formula & space group & system & method & remark & result & measured \\
\hline
ErV2 & P6/mmm & - & r²SCAN & - & net magnetic moment μ 1.0 μB/atom & - \\
tetragonal MnFe4Pd2Ni & No. 123 & under uniaxial strain of +2.4% in the [100] direction, other dimensions fixed & PBEsol+DMFT & - & long-time d-shell moment in the paramagnet (maximum over sites) 3.494 Bohr magnetons; largest equal-time local magnetic moment of any d shell 3.675 Bohr magnetons & - \\
monoclinic Sc3Au2Al2Zn2 & No. 8 & - & r2SCAN+SOC & - & ΔE_f -0.7 eV/atom & - \\
hexagonal BaS & No. 194 & shear strain of +2.25% between the [0001] and [11-20] directions & SCAN0 & - & computed energy band gap 3.7 eV & unstrained BaS (Fm-3m): band gap = 3.78 eV \\
Zr2Ti2IrCu & P4/mmm & - & HSE & - & density of states within about 0.2 eV of the Fermi energy 0.391 states/eV per atom & - \\
orthorhombic W2Pd3Pt3 & No. 21 & - & HSE & - & min. optical phonon freq. at Γ (imag. as negative) 64.60 cm^-1 & - \\
monoclinic La2Co2PbGe3Si2 & No. 8 & - & SOGGA11 & doubtful: it includes the strain energy of another functional's geometry & ΔE_f -0.6 eV/atom & - \\
cubic HfFeCo4 & No. 216 & - & GGA-PBEsol & - & unit-cell parameter a 6.625 Å; mass per unit volume 10.74 g/cm^3; avg. NN distance r_NN 2.470 Å & - \\
rhombohedral ZnIn2GeO6 & No. 146 & ε_[0001] = -1.6%, uniaxial & GW (G₀W₀@r2SCAN) & - & computed direct gap E_g,dir 3.547 eV & - \\
ZnO & P3m1 & +1.2% uniaxial strain along [11-20] & r²SCAN & - & CBM effective mass 0.18 m_0 & unstrained ZnO (wurtzite, P63mc): electron mass = 0.24 m_e \\
cubic UFe4Al & No. 216 & - & PBEsol+SOC & doubtful & net magnetic moment μ 0.8 μB/atom & - \\
TiMoS3Se & R3m & - & rVV10 & - & ΔE_f -1.0 eV/atom & - \\
CuNCO & P21/m & -1.5% biaxial strain in the (001) plane & rev-vdW-DF2 & doubtful: it relaxed to a cell whose proportions differ from the given one's by over 8% & atomic volume 14 Å^3/atom & - \\
cubic TiRuRhAl & No. 216 & (110) biaxial strain, ε = +1.2% & MS0 & - & atomic volume 14 Å^3/atom & - \\
hexagonal WC & No. 187 & ε_[11-20] = +3%, uniaxial & r²SCAN & - & atomic volume 11 Å^3/atom & unstrained WC (P-6m2): volume = 10.38 Å³/atom (diffraction) \\
cubic MoMnFeGa & No. 216 & - & vdW-DF-C09 & - & atomic volume 12 Å^3/atom & - \\
cubic Li2RhGa & No. 216 & (001) biaxial strain, ε = -2.4% & GGA-PBEsol & - & atomic volume 13 Å^3/atom & unstrained Li2RhGa (F-43m): volume = 13.72 Å³/atom (diffraction) \\
Fe3Pt5CoNi & Pm & - & GGA-PBEsol & - & computed energy band gap 0.0 eV & - \\
orthorhombic Mn3Pt4Ni4 & No. 71 & ε_biax = -2.25% in the (001) plane, all other strains zero & GGA-PBEsol & not the ground state & density of states within about 0.4 eV of the Fermi energy 1.350 states/eV per atom; spin polarization near the Fermi level 30.39 %; maximum atom-resolved spin moment 2.811 Bohr magnetons; strain energy 16.73 meV atom⁻¹; average of the two in-plane principal stresses (tension taken as positive) -10.69 GPa & - \\
cubic CaLa2O4 & No. 227 & - & MACE-MPA-0 (machine-learned potential) & - & bulk modulus B 85 GPa & - \\
Ni2VPO7 & Cm & spins 120° spiral & GGA-PBEsol & - & avg. NN distance r_NN 1.683 Å & - \\
monoclinic MoTa2Nb4 & No. 12 & - & r²SCAN & - & unit-cell parameter a 10.35 Å; cell length b 3.271 Å; length of lattice vector c 7.391 Å; mass per unit volume 11.15 g/cm^3; avg. NN distance r_NN 2.775 Å; conventional unit cell angle β 99.06 deg & - \\
ScSnO & P4/nmm & - & MACE-MPA-0 (machine-learned potential) & - & Hill-averaged shear modulus G_H 29.08 GPa; Young's modulus (Voigt–Reuss–Hill average) 75.01 GPa; elastic constant C11 111.9 GPa; elastic constant C12 36.76 GPa; elastic constant C13 34.89 GPa; elastic constant C33 99.17 GPa & - \\
monoclinic Ru5Rh & No. 12 & ε_biax = +2.4% in the (001) plane, all other strains zero & r²SCAN & - & avg. NN distance r_NN 2.658 Å; shortest Rh nearest-neighbour distance 2.683 Å; maximum distance from Rh to its first-shell neighbors 2.766 Å & - \\